Simulation summary

* MnRuAs (No. 189), external pressure of 3 GPa: GGA-PBEsol volume 14.0 Å³ per atom [experiment: MnRuAs (P-62m) at ambient pressure: volume 14.76 Å³/atom (diffraction)]
* CsCl-type LuAu: GGA-PBE volume 21.9 Å³ per atom [experiment: volume 21.35 Å³/atom (diffraction)]